- YAl3N4 (Pm-3m): PBEsol density 4.552 g/cm³, mean distance to the nearest neighbour 2.176 Å, lattice constant a 4.351 Å, mean distance from the Y site to its 6 nearest neighbours 2.176 Å
- Pb$_{7}$Bi$_{4}$Se$_{13}$ (No. 12), [100] axis strained uniaxially by +1%: r²SCAN+rVV10 hole mass (harmonic mean over directions) 0.792 m_e
- NbSi$_{4}$C$_{5}$ (No. 119): GFN1-xTB (tight binding) volume 11.8 Å³ per atom
- zinc-blende GaP: r2SCAN mean electron mass 0.32 electron masses [observed: electron mass = 0.35 m_e (zincblende, X minimum)]
- WMoCuAl$_{5}$ (No. 123): EAM (force field) elastic constant C44 42.35 GPa, Poisson's ratio (Hill average) 0.355
- ordered MgZr$_{0.5}$Ti$_{0.5}$O$_{3}$ (No. 123), input structure: Cmmm, pressure: 5 GPa: SCAN enthalpy relative to the P4/mmm structure 0.000 meV/atom
- orthorhombic ZnSiN$_{2}$ (No. 33): PBE+D3 mean electron mass 0.33 electron masses
- HfZrPt$_{3}$Ni$_{3}$ (No. 194): PBE energy of formation -0.79 eV per atom
- ordered Hg$_{0.5}$Zn$_{0.5}$Te (No. 160): PET-OMat-S+D3(BJ) (machine-learned potential) elastic constant C44 14.59 GPa, Poisson's ratio (Hill average) 0.333, longitudinal speed of sound in a polycrystal 3.055 km/s, transverse speed of sound in a polycrystal 1.530 km/s, elastic Debye temperature 161.7 K
- Mn$_{3}$GaN (No. 221): LDA net moment 0.57 μB per atom
- rutile-type SiO$_{2}$: non-SCC DFTB (tight binding) energy relative to the Pna21 structure 162.5 meV/atom
- SnTe (No. 194): PBEsol volume 38.9 Å³ per atom [observed: SnTe (Fm-3m): volume = 31.11 Å³/atom (diffraction)]
- LiHgCl$_{3}$ (No. 221): r2SCAN density 3.604 g/cm³, mean distance to the nearest neighbour 2.842 Å, lattice constant a 5.249 Å, mean distance from the Li site to its 12 nearest neighbours 3.712 Å
- Ca$_{3}$CTe (No. 221), [001] axis strained uniaxially by -0.75%: PBEsol (remark: without LO-TO splitting) top optical phonon 369 cm⁻¹
- ordered AgSe$_{0.5}$Te$_{0.5}$ (No. 166): PET-OMat-S (machine-learned potential) bulk modulus 64 GPa
- HfGeSi$_{4}$N$_{8}$ (No. 6): PET-MAD-S 1.6 (machine-learned potential) volume 11.7 Å³ per atom
- GeHfCSn (No. 160), under an applied pressure of 1 GPa: PBE density of states within about 0.2 eV of the Fermi level 0.387 states/eV per atom, mean Fermi velocity 7.325 10⁵ m/s
- Ba4MnNbO8 (Cmmm): PBE+U net moment 0.00 μB per atom
- Sc$_{6}$AlN$_{7}$ (No. 166): PET-OMAD-S+D3(BJ) (machine-learned potential) volume 10.5 Å³ per atom
- WVC$_{2}$ (No. 25): PBEsol density of states within about 0.2 eV of the Fermi level 0.745 states/eV per atom, mean Fermi velocity 2.944 10⁵ m/s
- ordered Sn$_{0.75}$Ge$_{0.25}$O$_{2}$ (No. 3), +2% axial strain along [010] at fixed cross-section: rSCAN mean electron mass 0.20 electron masses
- willemite-II Si$_{3}$N$_{4}$: GFN1-xTB (tight binding) calculated smallest direct gap 4.871 eV [observed: Si3N4 (cubic spinel, Fd-3m): band gap = 4.8 eV (powder, soft X-ray absorption and emission spectroscopy)]
- Cu2GeHfO4 (P-3m1): MACE-MPA-0 (machine-learned potential) elastic constant C44 13.51 GPa
- VTaSiGe (No. 25), under an applied pressure of 16 GPa: PBE lattice constant a 2.974 Å, lattice constant b 7.884 Å, lattice constant c 4.823 Å, density 9.769 g/cm³, mean distance to the nearest neighbour 2.529 Å, mean distance from the V site to its 12 nearest neighbours 2.686 Å